Simulation summary

## trigonal BAl₂P₂Sb (P3m1)
PET-MAD-S 1.6 (machine-learned potential) results
cell volume per atom: 19.9 Å³ per atom

## hexagonal KAlO₂ (potassium metaaluminate) (P6₃/mmc)
MACE-MPA-0 (machine-learned potential) results
cell volume per atom: 11.5 Å³ per atom
measured: KAlO2 (Pbca): volume 14.35 Å³/atom (diffraction)

## tetragonal HgPdSc₄ (P4/mmm)
DFT-HSE06 results
cell volume per atom: 21.9 Å³ per atom

## tetragonal ZnAgAu₂ (P4/mmm), at a pressure of 12 GPa
WC results
cell volume per atom: 15.2 Å³ per atom

## Sc2AlN3 (I4/mmm)
GAM results
cell volume per atom: 10.8 Å³ per atom

## orthorhombic Cu₄KRb₃O₄ (Imm2)
DFT-PBEsol results
cell volume per atom: 22.6 Å³ per atom

## monoclinic In₂AlSe₂S₂ (C2/m)
HSEsol results
cell volume per atom: 21.3 Å³ per atom

## hexagonal Mo₃N (P6₃22)
MACE-MPA-0 (machine-learned potential) results
cell volume per atom: 13.6 Å³ per atom